DFT results

Task: estimate the r²SCAN result for rhombohedral Li2Tl (space group R-3m, rhombohedral).
Answer: cell volume per atom 21.6 Å³/atom

Task: estimate the PBE result for orthorhombic LiSrSb (space group Pnma, orthorhombic).
Answer: cell volume per atom 27.7 Å³/atom
In experiments on it, the volume is 27.29 Å³/atom (diffraction).

Task: estimate the r²SCAN result for monoclinic Li4ZnF6 (space group C2/m, monoclinic).
Answer: cell volume per atom 9.3 Å³/atom

Q: What does PBE give for Rh2Pt3In6 (space group P4/mmm)?
A: The cell volume per atom is 19.0 Å³/atom.

Q: What does PBE give for monoclinic K2PtBr6 (space group P21/c, monoclinic)?
A: The cell volume per atom is 33.2 Å³/atom.
Experimentally, K2PtBr6 (Fm-3m) has a volume of 30.80 Å³/atom (diffraction).

Q: What does vdW-DF-cx give for tetragonal Bi2ScO4Br (space group P4/mmm, tetragonal)?
A: The cell volume per atom is 16.1 Å³/atom.

Q: What does r²SCAN give for monoclinic Mg7Pd (space group P21/m, monoclinic)?
A: The cell volume per atom is 20.2 Å³/atom.

Q: What does r²SCAN give for LiFePt2 (space group P4/mmm)?
A: The cell volume per atom is 13.4 Å³/atom.

Task: estimate the r2SCAN+rVV10 result for monoclinic AgBeBO3 (space group P21, monoclinic).
Answer: cell volume per atom 10.3 Å³/atom

Task: estimate the PBE result for stannite Cu2CdSnSe4.
Answer: cell volume per atom 25.4 Å³/atom
In the lab, it shows a volume of 24.26 Å³/atom (diffraction).

Q: What does r²SCAN give for tetragonal Mg5Ag (space group I4/mcm, tetragonal)?
A: The cell volume per atom is 22.4 Å³/atom.

Q: What does r2SCAN+U give for orthorhombic Ni2Al2O5 (space group Pmma, orthorhombic)?
A: The cell volume per atom is 9.3 Å³/atom.

Task: estimate the r²SCAN result for orthorhombic Cs2Mn2CrSe4 (space group Ibam, orthorhombic).
Answer: cell volume per atom 29.8 Å³/atom

Task: estimate the r2SCAN+rVV10 result for cubic Mg6PtO8 (space group Fm-3m, cubic).
Answer: cell volume per atom 10.0 Å³/atom

Task: estimate the r²SCAN result for triclinic V3Mo2O12 (space group P-1, triclinic).
Answer: cell volume per atom 12.3 Å³/atom

Task: estimate the r²SCAN result for monoclinic MnPtO4 (space group P2/m, monoclinic).
Answer: cell volume per atom 10.0 Å³/atom

Task: estimate the r²SCAN result for monoclinic Li2RuO3 (space group C2/m, monoclinic).
Answer: cell volume per atom 8.8 Å³/atom

Q: What does r2SCAN+rVV10 give for tetragonal Cs3Rb2Br2Cl3 (space group P4/mmm, tetragonal)?
A: The cell volume per atom is 34.0 Å³/atom.

Task: estimate the r²SCAN result for Ce2YScO6 (space group P21/c).
Answer: cell volume per atom 14.1 Å³/atom

Task: estimate the r²SCAN result for SmBi2 (space group Cmcm).
Answer: cell volume per atom 30.5 Å³/atom

Task: estimate the r²SCAN result for Ba2InBSe5 (space group Pm).
Answer: cell volume per atom 30.3 Å³/atom

Task: estimate the r²SCAN result for hexagonal La3ScSb2As3 (space group P63/mcm, hexagonal).
Answer: cell volume per atom 26.4 Å³/atom

Q: What does r²SCAN give for orthorhombic K3AuGe4 (space group Pmmn, orthorhombic)?
A: The cell volume per atom is 30.4 Å³/atom.
As measured, it has a volume of 30.13 Å³/atom (diffraction).

Q: What does r2SCAN+rVV10 give for triclinic CsLuHf2O6 (space group P-1, triclinic)?
A: The cell volume per atom is 17.2 Å³/atom.